First-principles data

r²SCAN gives MgMn<sub>4</sub>Te<sub>5</sub> (P4/nmm) a mean atomic volume of 29.8 Å³ per atom.

r2SCAN+U gives Mn<sub>2</sub>VO<sub>6</sub> (P-42<sub>1</sub>m) a mean atomic volume of 9.5 Å³ per atom.

r²SCAN gives KVNiAs2 (P4/nmm) a mean atomic volume of 21.4 Å³ per atom.

r²SCAN predicts that Sr2CoGa2O7 (P-421m) has a mean atomic volume of 14.7 Å³ per atom.

Experiment gives WP (Pnma) a volume of 14.39 Å³/atom (diffraction). PBE gives WP (P-6m2) a mean atomic volume of 14.6 Å³ per atom.

r²SCAN predicts that MoAl<sub>5</sub>B<sub>2</sub>C<sub>2</sub> (P3m1) has a mean atomic volume of 12.2 Å³ per atom.

r²SCAN gives Na2Li3(N3)5 (P-1) a mean atomic volume of 12.0 Å³ per atom.

r2SCAN+rVV10 gives Rb<sub>2</sub>LaSbSe<sub>4</sub> (Cm) a mean atomic volume of 32.2 Å³ per atom.

r2SCAN+rVV10 gives Rb<sub>3</sub>(OH)<sub>3</sub>·2H<sub>2</sub>O (Pm) a mean atomic volume of 12.1 Å³ per atom.

As measured, SrGaSiH (P3m1) has a volume of 19.00 Å³/atom (diffraction). r²SCAN predicts that SrGaSiH (P6<sub>3</sub>mc) has a mean atomic volume of 19.0 Å³ per atom.

r2SCAN+rVV10 gives Fr<sub>2</sub>CsYBr<sub>6</sub> (I4/m) a mean atomic volume of 43.5 Å³ per atom.

r²SCAN gives La<sub>6</sub>Pt<sub>3</sub>Cd<sub>2</sub>As<sub>7</sub> (R3m) a mean atomic volume of 24.8 Å³ per atom.

r²SCAN predicts that CoScS (Pnma) has a mean atomic volume of 13.0 Å³ per atom.

r²SCAN predicts that YNi<sub>4</sub>Sn (F-43m) has a mean atomic volume of 14.3 Å³ per atom.

PBE predicts that ErRhIrSi<sub>2</sub> (P4/nmm) has a mean atomic volume of 16.6 Å³ per atom.

r²SCAN predicts that Ca<sub>13</sub>Ni<sub>2</sub>Pb<sub>2</sub> (I4/mmm) has a mean atomic volume of 32.0 Å³ per atom.

r²SCAN gives Pt<sub>3</sub>Cd<sub>4</sub>Ga<sub>2</sub> (I4/mmm) a mean atomic volume of 20.2 Å³ per atom.

Measurements on Cs2NaInF6 (Fm-3m) find a volume of 17.65 Å³/atom (diffraction). HSE06 gives Cs<sub>2</sub>NaInF<sub>6</sub> (Fm-3m) a mean atomic volume of 18.1 Å³ per atom.

HSE06 gives CaFeO(AsO<sub>4</sub>) (C2/c) a mean atomic volume of 12.2 Å³ per atom.

r²SCAN gives Rb<sub>2</sub>AgAlC<sub>6</sub> (Pmm2) a mean atomic volume of 21.9 Å³ per atom.

r²SCAN predicts that GdAuSn (F-43m) has a mean atomic volume of 25.6 Å³ per atom.

vdW-DF3-opt2 gives Bi<sub>8</sub>Te<sub>3</sub> (R-3m) a mean atomic volume of 35.1 Å³ per atom.

Experiment gives BaSe (Fm-3m) a volume of 35.94 Å³/atom (diffraction). r2SCAN+rVV10 predicts that BaSe (P6<sub>3</sub>/mmc) has a mean atomic volume of 43.8 Å³ per atom.

r2SCAN+rVV10 gives KTlPb<sub>2</sub>S<sub>3</sub> (P2<sub>1</sub>/m) a mean atomic volume of 28.8 Å³ per atom.

r²SCAN predicts that SrFe<sub>2</sub>Al<sub>9</sub> (P6/mmm) has a mean atomic volume of 17.7 Å³ per atom.

PBE gives Sc3Mg4Ni2 (I4/mmm) a mean atomic volume of 19.9 Å³ per atom.

Measurements on BaSi2B2O8 (Pnma) find a volume of 11.57 Å³/atom (diffraction). r²SCAN gives maleevite (BaSi<sub>2</sub>B<sub>2</sub>O<sub>8</sub>) a mean atomic volume of 11.7 Å³ per atom.

r²SCAN predicts that η-phase (Nb<sub>3</sub>Ni<sub>2</sub>Si) has a mean atomic volume of 14.4 Å³ per atom.

r2SCAN+U gives Li<sub>2</sub>Ni<sub>3</sub>O<sub>6</sub> (C2/m) a mean atomic volume of 9.0 Å³ per atom.

In experiments on HBO2 (P21/c), the volume is 8.88 Å³/atom (diffraction). r²SCAN predicts that HBO<sub>2</sub> (R3) has a mean atomic volume of 7.2 Å³ per atom.

r2SCAN+rVV10 predicts that Sb<sub>2</sub>C<sub>6</sub>PF<sub>9</sub> (Pm) has a mean atomic volume of 14.1 Å³ per atom.

r2SCAN+rVV10 gives Sn<sub>2</sub>Mo<sub>3</sub>O<sub>8</sub> (R3m) a mean atomic volume of 15.5 Å³ per atom.